crystal; space group; system; functional; average volume per atom [Å³/atom]; experiment
Cs2ZnCl4; I4/mmm, No. 139; -; GGA-PBEsol; 29.9; -
Sn2Ge4SiC; Fmm2; +2.4% uniaxial strain along [001]; AM05; 22.2; -
LaCuS2; P-421m; -; GGA-PBEsol; 22.3; LaCuS2 (P21/c): volume 20.70 Å³/atom (diffraction)
Zn2CdTeO6; R3, No. 146; -; r2SCAN+D4; 11.5; -
Y2LaSi6; P6/mmm, No. 191; -; OFR2; 19.6; -
ordered Sr0.5Ca0.5Br; R-3m, No. 166; +3% [1-100] uniaxial strain; GGA-PBEsol; 38.5; -
BeCu2GeSe4; I-42m, No. 121; -; HSE; 20.5; -
LaLuY2O6; Pm, No. 6; +1% [100] uniaxial strain; r²SCAN; 14.1; -
RbNaSb2S4; C2, No. 5; -; r2SCANh+SOC; 29.2; -
ScMoN3; Pmc21, No. 26; -; HSE; 11.8; -
CsZnTlCl4; I4mm, No. 107; -; GGA-PBEsol; 28.7; -
AgLi2LaP2; P-3m1, No. 164; -; PET-OMat-S+D3(BJ) (machine-learned potential); 17.3; -